{"formula": "Al₂B₂N₃P", "sg": "P6̄m2", "xc": "optB88-vdW", "average volume per atom [Å³/atom]": 15.4}
{"formula": "ZB InP", "xc": "GW (G₀W₀@PBE)", "calculated E_gap [eV]": 1.21, "lab value": "band gap 1.35 eV (cubic (-43m))"}
{"formula": "Ta₂SiGe", "sg": "Pmm2", "case": "+0.5% uniaxial deformation along [010]", "xc": "PBEsol", "d_max from Ta to its first coordination shell [angstrom]": 3.167, "mean transverse normal strain [%]": -0.214}
{"formula": "VZrCN", "sg": "P4/mmm", "xc": "PBEsol", "remark": "doubtful", "formation energy [eV/atom]": -0.91}
{"formula": "PbBi₂ZrO₆", "sg": "R32", "case": "at 6 GPa", "xc": "PBE", "average volume per atom [Å³/atom]": 15.8}
{"formula": "W₂CrAlN₂", "sg": "P4mm", "case": "under biaxial strain of -1.5% in the (001) plane", "xc": "LDA", "density of states within about 0.2 eV of the Fermi energy [states/eV per atom]": 0.551}
{"formula": "Pd₅AlI₂", "case": "atomically thin sheet, uniaxially strained in-plane by -1.5%, normal to a shortest lattice vector", "xc": "MACE-MPA-0 (machine-learned potential)", "minimum optical phonon frequency ω_min at the Γ point (imaginary modes negative) [1/cm]": 53.72}
{"formula": "L12 MnPt₃", "sg": "Pm3̄m", "case": "AFM stacking of FM (111) layers", "xc": "PBE", "remark": "doubtful: it includes the strain energy of another functional's geometry", "energy difference ΔE with respect to the ferromagnetically initialised state [meV per Mn atom]": 189.6}
{"formula": "Ti₃C₂Cr", "sg": "P6₃/mmc", "xc": "PET-OMat-S (machine-learned potential)", "Hill shear modulus [GPa]": 95.71, "Hill Young's modulus E_H [GPa]": 249.9, "c11 [GPa]": 358.8, "c12 [GPa]": 136.7, "c13 [GPa]": 141.5, "c33 [GPa]": 372.1}
{"formula": "SnSi6C7", "sg": "R3m", "case": "-1.5% uniaxial strain along [11-20]", "xc": "GFN1-xTB (tight binding)", "remark": "doubtful", "electron effective mass [m₀]": 0.74}
{"formula": "Rb2Pd3S4", "sg": "Fddd", "xc": "MACE-MPA-0 (machine-learned potential)", "average volume per atom [Å³/atom]": 26.2}
{"formula": "InAlO₃", "sg": "R3̄c", "xc": "PBEsol", "minimum optical phonon frequency ω_min at the Γ point (imaginary modes negative) [1/cm]": -140.7}
{"formula": "Ge₂SSe", "case": "atomically thin sheet", "xc": "PBEsol", "calculated E_g (direct) [eV]": 1.075}
{"formula": "Cd₂PCl", "sg": "R3m", "case": "under biaxial strain of +0.8% in the (0001) plane", "xc": "PET-OMat-S (machine-learned potential)", "average volume per atom [Å³/atom]": 29.7}
{"formula": "chalcopyrite MgSiP₂", "xc": "PBE", "formation energy [eV/atom]": -0.44}
{"formula": "In₃PAs₂", "sg": "P3m1", "case": "+1% uniaxial deformation along [0001]", "xc": "PBE", "minimum optical phonon frequency ω_min at the Γ point (imaginary modes negative) [1/cm]": 38.14}
{"formula": "MnFeNi₂", "sg": "Pmmm", "xc": "PBEsol", "average volume per atom [Å³/atom]": 10.9}
{"formula": "Sr₆PbSnO₂", "sg": "P4/mmm", "xc": "PBE", "remark": "doubtful: it includes the strain energy of another functional's geometry", "formation energy [eV/atom]": -1.44}
{"formula": "MoCoB", "sg": "Pnma", "case": "under biaxial strain of +0.5% in the (010) plane", "xc": "LAK", "density of states within about 0.4 eV of the Fermi energy [states/eV per atom]": 0.469}
{"formula": "PtCu₂", "sg": "P3̄m1", "xc": "PBE", "mass density [g/cm³]": 13.26, "nearest-neighbor distance averaged over all atoms [angstrom]": 2.586, "a-axis lattice constant [angstrom]": 2.699, "c lattice constant [angstrom]": 6.393, "mean distance d_avg of the 12 nearest atoms from the Pt site [angstrom]": 2.697}
{"formula": "Mn₂SnSi", "sg": "P6̄m2", "xc": "PBEsol", "net spin moment [Bohr magnetons per atom]": 0.91}
{"formula": "LiPdAl₂", "sg": "Fm3̄m", "case": "at 5 GPa", "xc": "SCAN", "average volume per atom [Å³/atom]": 13.2, "lab value": "LiPdAl2 (Fm-3m) at ambient pressure: volume 13.81 Å³/atom (diffraction)"}
{"formula": "InGaAl₂N₄", "sg": "P4̄m2", "xc": "HSEsol", "calculated E_g (direct) [eV]": 2.775}
{"formula": "TaC", "sg": "P6₃/mmc", "xc": "SCAN", "average volume per atom [Å³/atom]": 12.9, "lab value": "TaC (Fm-3m): volume 11.04 Å³/atom (diffraction)"}